How well do first-principles methods describe Lu3(SeO3)4F (P63)?

Volume: calculated: r2SCAN meta-GGA 15.02 Å³/atom | expt.: 14.94 Å³/atom (273 K, diffraction)